{"compound": "SnBrI3", "space_group": "P21", "system": "pressurized to 3 GPa", "method": "r2SCAN+D3(BJ)", "remark": "doubtful", "mean atomic volume [Å³/atom]": 36.0}
{"compound": "wurtzite BeO", "space_group": "P63mc", "system": "+3.6% shear strain between [11-20] and [0001]", "method": "HSE06 hybrid DFT", "computed band-gap energy [eV]": 9.44, "experiment": "unstrained BeO (wurtzite, P63mc): band gap = 10.59 eV"}
{"compound": "IrWO5", "space_group": "I4mm", "method": "DFT (PBEsol)", "remark": "doubtful", "net magnetization [μ_B/atom]": 0.29}
{"compound": "FeV", "space_group": "Pm-3m", "system": "(001)-plane biaxial strain: -2%", "method": "HLE17", "remark": "doubtful", "net magnetization [μ_B/atom]": 0.04, "experiment": "unstrained FeV (Pm-3m): net moment = 0.41 μB/atom (roughly)"}
{"compound": "RbK4CuO2Te", "space_group": "P4/mmm", "method": "r2SCAN meta-GGA", "remark": "doubtful", "effective mass of electrons [m_e]": 0.75}
{"compound": "WPd3", "space_group": "Fmmm", "method": "HSE06 hybrid DFT", "mean density of states in a window of roughly ±0.4 eV centred on EF [states/eV per atom]": 0.476, "ω_max(Γ) of the simulation cell [cm⁻¹]": 255.1}
{"compound": "Cd8S6SeTe", "space_group": "R3m", "system": "+1% strain applied along the [0001] axis", "method": "Stillinger-Weber (force field)", "min. optical phonon freq. at Γ (imag. as negative) [cm⁻¹]": 29.12}
{"compound": "Al4NAs2Bi", "space_group": "I-4", "method": "DFT-LDA", "min. optical phonon freq. at Γ (imag. as negative) [cm⁻¹]": 86.57}
{"compound": "stibnite-type bismuth sulfide", "method": "sX-LDA", "computed band-gap energy [eV]": 1.68, "experiment": "band gap = 1.3 eV (298 K)"}
{"compound": "Fe2Ta2TeSe5", "space_group": "Pm", "method": "rVV10", "remark": "not the ground state", "mean density of states in a window of roughly ±0.4 eV centred on EF [states/eV per atom]": 0.606, "spin polarization around the Fermi energy [%]": 4.17, "G_VRH [GPa]": 20.93, "Young's modulus E in the Hill approximation [GPa]": 52.66, "ω_max(Γ) of the simulation cell [cm⁻¹]": 284.2, "maximum site-projected spin moment [Bohr magnetons]": 1.874}
{"compound": "NaVNiAs2", "space_group": "I-4m2", "method": "PBEsol+SOC", "mean density of states in a window of roughly ±0.2 eV centred on EF [states/eV per atom]": 0.489}
{"compound": "zinc-blende cadmium sulfide", "system": "+2.25% [001]/[110] shear strain", "method": "SCAN0", "computed band-gap energy [eV]": 2.94, "experiment": "unstrained CdS (sphalerite, F-43m): band gap = 2.42 eV (298 K)"}
{"compound": "CoV", "space_group": "Pm-3m", "method": "r2SCAN meta-GGA", "mean density of states in a window of roughly ±0.4 eV centred on EF [states/eV per atom]": 0.675, "spin polarization around the Fermi energy [%]": 71.07, "maximum site-projected spin moment [Bohr magnetons]": 1.549}
{"compound": "Be2ZnCd3Te6", "space_group": "P1", "method": "r2SCAN meta-GGA", "effective mass of electrons [m_e]": 0.14}
{"compound": "HfTiWC2", "space_group": "R3m", "method": "N12", "formation energy per atom [eV atom⁻¹]": -0.64}
{"compound": "WPt3In2", "space_group": "P4/mmm", "method": "LAK", "remark": "doubtful: it includes the strain energy of another functional's geometry", "formation energy per atom [eV atom⁻¹]": -0.25}
{"compound": "NaGeSb", "space_group": "P3m1", "method": "DFT (PBEsol)", "single-crystal elastic constant C44 [GPa]": 12.18, "Poisson's ratio (Hill)": 0.251, "longitudinal sound velocity vl (polycrystalline) [km/s]": 3.496, "polycrystalline transverse sound velocity [km/s]": 2.016, "Debye temperature (elastic) [K]": 221.0}
{"compound": "iron selenide", "space_group": "P63/mmc", "method": "MACE-MPA-0 (machine-learned potential)", "min. optical phonon freq. at Γ (imag. as negative) [cm⁻¹]": -32.14}
{"compound": "Sr3Ca3SiS8", "space_group": "R-3m", "method": "DFT (PBEsol)", "Debye temperature (elastic) [K]": 383.1}
{"compound": "Rb3K3TeS2Se3", "space_group": "R3", "system": "+1.5% uniaxial strain along [1-100]", "method": "r2SCAN meta-GGA", "energy difference ΔE with respect to the unstrained lattice [meV per atom]": 0.529, "longitudinal stress in uniaxial tension (+) or compression (−) [GPa]": 0.309}
{"compound": "Ga2SeTe2", "space_group": "Cc", "method": "r2SCAN meta-GGA", "formation energy per atom [eV atom⁻¹]": -0.50}
{"compound": "Ca2CN2Cl2", "space_group": "C2/m", "method": "WC", "remark": "doubtful: it includes the strain energy of another functional's geometry", "formation energy per atom [eV atom⁻¹]": -1.62}
{"compound": "Zr5Te", "space_group": "C2/m", "method": "HSE06 hybrid DFT", "remark": "doubtful: it relaxed to a cell whose proportions differ from the given one's by over 8%", "mean atomic volume [Å³/atom]": 22.9}
{"compound": "ε-titanium monoxide", "system": "(0001)-plane biaxial strain: +1.5%", "method": "PET-OMat-S (machine-learned potential)", "remark": "without LO-TO splitting", "highest-frequency Γ mode without LO–TO splitting [cm⁻¹]": 545}
{"compound": "CsRb2LiF4", "space_group": "Imm2", "method": "r2SCAN+D3(BJ)", "formation energy per atom [eV atom⁻¹]": -2.89}
{"compound": "CaLaAuGa", "space_group": "F-43m", "method": "MS-PBEl", "computed band-gap energy [eV]": 0.00}
{"compound": "RbVTe3", "space_group": "C2221", "system": "on the lattice of CsVTe3", "method": "DFT (PBEsol)", "remark": "doubtful", "mean density of states in a window of roughly ±0.2 eV centred on EF [states/eV per atom]": 0.288}
{"compound": "Mg2TaN3", "space_group": "C2/c", "method": "PET-MAD-S 1.6+D3(BJ) (machine-learned potential)", "K0 [GPa]": 144}
{"compound": "FeScF6", "space_group": "R-3", "system": "keeping the FeAuF6 lattice", "method": "G0W0+BSE", "binding energy of the lowest Q = 0 exciton [eV]": 2.971, "lowest dipole-allowed exciton energy [eV]": 7.342, "589 nm refractive index with excitonic contributions included": 1.457}
{"compound": "Ca2RhNiZn", "space_group": "Imm2", "method": "r2SCAN meta-GGA", "remark": "without LO-TO splitting", "highest-frequency Γ mode without LO–TO splitting [cm⁻¹]": 213}
{"compound": "SnHg3S4", "space_group": "P-43m", "method": "WC", "computed band-gap energy [eV]": 0.33}
{"compound": "WSTe", "space_group": "P-6m2", "method": "DFT-LDA", "remark": "doubtful: it includes the strain energy of another functional's geometry", "formation energy per atom [eV atom⁻¹]": -0.44}